LiNi$_{2}$P$_{2}$ (I4/mmm) / PBE / volume per atom 13.1 Å^3/atom; vs experiment: volume = 13.04 Å³/atom (diffraction)
KLaNbMoO$_{6}$ (P6$_{3}$/mmc) / r2SCAN / computed band gap 0.28 eV
Ni2SnTe (P-6m2) / r2SCAN / discrepancy between the Ni d states below E$_{F}$ and those of Cu 0.93 eV
ZrMnP (P-62m) / PBE / formation enthalpy -1.02 eV/atom